Computed values

We ran DFT-HSE06 on TiRb2Cl4Br2 (101) (I4/mmm, tetragonal) (11.7 Å thin film) and found that its calculated energy gap is 3.20 eV.

We ran EAM (force field) on Co2Fe2Mo (P-1, triclinic) and found that its bulk modulus is 183 GPa.

When RhLiRb2Br6 (P-3m1, trigonal) is calculated with DFT-PBEsol (remark: doubtful), the mh* (harmonic average over directions) is 2.363 m_e.

When BiSnAg2Au2 (100) (I4mm, tetragonal) (4.1 Å thin film) is calculated with DFT (LDA) (remark: doubtful), the N(E) within ~0.2 eV of EF is 0.406 states/eV per atom.

When Mo3TaGe4Si4 (Pm, monoclinic) is calculated with optB88-vdW (remark: doubtful: it includes the strain energy of another functional's geometry), the ΔHf is -0.20 eV atom⁻¹.

We ran DFT-r2SCAN on an indium-on-aluminum substitution (In_Al) in Al3PtLa2 (R-3m, rhombohedral) (1 out of 12) and found that its cell parameter a is 5.690 Å, its c lattice constant is 13.77 Å, its average bond length at the dopant site (6 nearest neighbors) is 2.923 Å and its change in average atomic volume is 1.511 %.

When a cobalt-on-zinc substitution (Co_Zn) in ilmenite SnZnO3 (1 out of 8) is calculated with DFT-HSE06 (remark: doubtful), the calculated maximum gap around the Fermi energy is 2.451 eV. Experiment gives undoped SnZnO3 (R-3) a band gap of 3.7 eV (powder, optical absorption).

When W2Sn2Te3S5 (P1) is calculated with r²SCAN+rVV10, the ω_max(Γ) of the simulation cell is 367.4 cm⁻¹, the Poisson's ratio (Hill) is 0.337, the aggregate compressional wave velocity VP is 2.643 km/s, the isotropic aggregate VS is 1.312 km/s and the θD^el is 150.8 K.

When the (110) surface of Cd4SnS5 (I4/mmm) (10.9 Å film) is calculated with DFT-HSE06, the calculated minimum direct energy gap is 1.022 eV.

When a niobium-on-selenium substitution (Nb_Se) (site 2 of 2) in epsilon-InSe (1 out of 16) is calculated with DFT-HSE06, the calculated gap between the highest occupied and lowest unoccupied levels is 0.176 eV.

We ran DFT (LDA) on PdNbSi (10-10) (P-62m, hexagonal) (9.2 Å thin film) and found that its calculated energy gap is 0.00 eV.

When LaSb2O4Br (P4/mmm, tetragonal) is calculated with DFT-r2SCAN, the mean atomic volume is 17.3 Å³/atom.